PET-OMat-S (machine-learned potential) predicts that Heusler YAu2In [Fm-3m] (remark: without LO-TO splitting) has a top zone-centre optical mode of 136 cm-1.

In experiments on LiNO3 (R-3c), the highest zone-centre phonon is 1385 cm⁻¹ (single crystal, polarized Raman spectroscopy). vdW-DF2 predicts that LiNO3 [R-3c] (remark: without LO-TO splitting) has a top zone-centre optical mode of 1220 cm-1.

r²SCAN predicts that AlB4N5 [I-4m2] ([110] axis strained uniaxially by -2%) (remark: without LO-TO splitting) has a top zone-centre optical mode of 1224 cm-1.

GGA-PBEsol gives Cd3ZnS2Se2 [P3m1] (remark: without LO-TO splitting) a top zone-centre optical mode of 296 cm-1.

HSE gives LaPdP [I41md] (remark: without LO-TO splitting) a top zone-centre optical mode of 314 cm-1.

CHGNet 0.3.0 (machine-learned potential) gives Pb3SnSe4 [R-3m] (biaxially strained by -2% in the (0001) plane) (remark: without LO-TO splitting) a top zone-centre optical mode of 110 cm-1.

rVV10 gives BiSbSTeSe [Cm] (+2% biaxial strain parallel to (100), zero out-of-plane strain) (remark: without LO-TO splitting) a top zone-centre optical mode of 205 cm-1.

MACE-MPA-0+D3(BJ) (machine-learned potential) gives InGa4As2Sb3 [Imm2] (+2% biaxial strain parallel to (001), zero out-of-plane strain) (remark: without LO-TO splitting) a top zone-centre optical mode of 224 cm-1.

r²SCAN gives BaAg2TiF8 [P2/m] (+1.5% biaxial strain parallel to (100), zero out-of-plane strain) (remark: without LO-TO splitting) a top zone-centre optical mode of 587 cm-1.

rVV10 predicts that krypton (Kr) [Pm-3n] (remark: without LO-TO splitting) has a top zone-centre optical mode of 93 cm-1.

GGA-PBEsol gives Al2PAs [P21/m] (remark: without LO-TO splitting) a top zone-centre optical mode of 420 cm-1.

r2SCAN+D3(BJ) gives NbSn2S6 [R-3] (remark: without LO-TO splitting) a top zone-centre optical mode of 343 cm-1.

HSE gives silicon arsenide (SiAs) [I4mm] (cell parameters taken from GeAs) (remark: without LO-TO splitting) a top zone-centre optical mode of 335 cm-1.

r²SCAN gives SnGeSiO6 [P312] (-4.5% biaxial strain parallel to (0001), zero out-of-plane strain) (remark: without LO-TO splitting) a top zone-centre optical mode of 893 cm-1.

MACE-MPA-0 (machine-learned potential) gives La4NiPt3Si4 [C2] (at a pressure of 1 GPa) (remark: without LO-TO splitting) a top zone-centre optical mode of 300 cm-1.

PET-MAD-S 1.6 (machine-learned potential) predicts that Cu5Sb [C2/m] (remark: without LO-TO splitting) has a top zone-centre optical mode of 209 cm-1.

GGA-PBEsol gives Cs2MgI2Cl2 [I4/mmm] (remark: without LO-TO splitting) a top zone-centre optical mode of 223 cm-1.

GGA-PBEsol predicts that ScInSe2 [P63/mmc] (biaxially strained by -2% in the (0001) plane) (remark: without LO-TO splitting) has a top zone-centre optical mode of 304 cm-1.

r²SCAN predicts that CdZn4S3Te2 [R3m] (at 1 GPa) (remark: without LO-TO splitting) has a top zone-centre optical mode of 337 cm-1.

MACE-MPA-0 (machine-learned potential) gives beta-tungsten ([110] axis strained uniaxially by -0.5%) (remark: without LO-TO splitting) a top zone-centre optical mode of 187 cm-1.

GGA-PBEsol predicts that InAl4P3As2 [I-4m2] (remark: without LO-TO splitting) has a top zone-centre optical mode of 439 cm-1.

r²SCAN predicts that Hf2RhPt3 [P4mm] (cell parameters taken from Hf2RhAu3) (remark: without LO-TO splitting) has a top zone-centre optical mode of 159 cm-1.

MACE-MPA-0 (machine-learned potential) gives Ag3Cd2BiO6 [C2/m] (biaxially strained by -1% in the (010) plane) (remark: without LO-TO splitting) a top zone-centre optical mode of 528 cm-1.

When ZrGeO4 (I41/a) is measured, the highest zone-centre phonon is 802 cm⁻¹ (powder, Raman spectroscopy). SevenNet-l3i5 (machine-learned potential) predicts that zirconium germanate (ZrGeO4) [Cmmm] (remark: without LO-TO splitting) has a top zone-centre optical mode of 740 cm-1.